CsAcSeTe (R3m) / DFT-r2SCAN / volume per atom: 42.7 Å³/atom
V2Ru (P4/mmm) / GAM / volume per atom: 13.4 Å³/atom
GeNiSi (F-43m, No. 216) / LAK / volume per atom: 14.6 Å³/atom
Ta2Mn (P21/m) / DFT-PBEsol / volume per atom: 15.3 Å³/atom
RuO4 (ruthenium tetroxide) (C2/c, No. 15), at 6 gigapascals / BEEF-vdW / volume per atom: 13.6 Å³/atom
C40 vanadium disilicide / MACE-MPA-0 (machine-learned potential) / volume per atom: 12.6 Å³/atom [measured: volume = 12.82 Å³/atom (diffraction)]
MoNiRu2 (P-6m2, No. 187), at 4.5 gigapascals / DFT-PBEsol / volume per atom: 13.0 Å³/atom
GeMgRb2Te4 (I-42m, No. 121) / HISS / volume per atom: 35.7 Å³/atom
CoPtSi4 (P4/mmm, No. 123) / DFT-r2SCAN / volume per atom: 14.1 Å³/atom
As2CaO6 (P-31m, No. 162) / PET-OMAD-S (machine-learned potential) / volume per atom: 11.7 Å³/atom
L21 AlCo2Mn, biaxially strained by -1.2% in the (111) plane / CHGNet 0.3.0 (machine-learned potential) / volume per atom: 11.5 Å³/atom
AuNbZr2 (P4/mmm, No. 123) / r²SCAN-L / volume per atom: 20.2 Å³/atom